HISS predicts that the (001) face of H2 Pd1 Rb2 (I4/mmm) (slab thickness = 12.7 Å) has a theoretical smallest direct gap of 2.286 eV.
HSE predicts that the (110) face of Pb1 S5 Sr4 (I4/m) (slab thickness = 13.3 Å) has a theoretical smallest direct gap of 3.183 eV.
HSE06+D3(BJ) predicts that a two-dimensional crystal of ordered InSe0.5S0.5 (Imm2) (2 layers thick) has a theoretical smallest direct gap of 2.072 eV and a hole mass (harmonic mean over directions) of 4.049 m_e.
HISS predicts that the (100) face of ordered Mg0.4Cd0.6Te (Imm2) (slab thickness = 4.6 Å) has a theoretical smallest direct gap of 3.391 eV. In experiments on Mg0.4Cd0.6Te (alloy, F-43m), the band gap is 2.35 eV (film, 5 K).
HSE predicts that the (100) face of Ag2 Mg1 Si1 Te4 (I-42m) (slab thickness = 9.4 Å) (remark: doubtful: the cells may differ in a second way, such as a distortion that only some of them made, so their differences needn't come from the stated change) has a theoretical smallest direct gap of 1.323 eV.
HSE predicts that Pb4 S4 Se1 Sn1 (Cm) has a theoretical smallest direct gap of 0.649 eV.
HSE06@PBE gives the (101) face of Mg1 Na1 Sb1 (P4/nmm) (slab thickness = 11.8 Å) a theoretical smallest direct gap of 1.121 eV.
r²SCAN gives the (100) face of Al1 As1 Ga1 Sb1 (Pmm2) (slab thickness = 6.3 Å) (remark: doubtful: the gap is so narrow that the bands may be crossed or inverted) a theoretical smallest direct gap of 0.740 eV.
HSE predicts that the (11-20) face of La1 Rb1 Se2 (R-3m) (slab thickness = 13.2 Å) has a theoretical smallest direct gap of 2.831 eV.
HSE12s gives Ni1 S6 Ta2 (C2/m) (remark: doubtful) a theoretical smallest direct gap of 0.837 eV.
HSE predicts that the (110) face of Ga1 In2 N5 Sc2 (C2/m) (slab thickness = 12.1 Å) has a theoretical smallest direct gap of 1.589 eV.
HISS predicts that Cs2 Pd1 Sb2 (Cmcm) has a theoretical smallest direct gap of 1.582 eV.
LDA gives F6 Ge2 Pb1 (C2/m) a theoretical smallest direct gap of 3.320 eV.
HSE predicts that the (11-20) face of Li1 Na1 Te2 Zn1 (P3m1) (slab thickness = 6.6 Å) has a theoretical smallest direct gap of 2.696 eV.
r2SCAN+D4 predicts that a two-dimensional crystal of Ce1 H2 O6 P2 (P-3m1) (2 layers thick) has a theoretical smallest direct gap of 1.704 eV.
HSE predicts that a thin (001)-oriented layer of sodium monophosphide (~10 Å thick, outermost Na replaced by Li) has a theoretical smallest direct gap of 2.111 eV.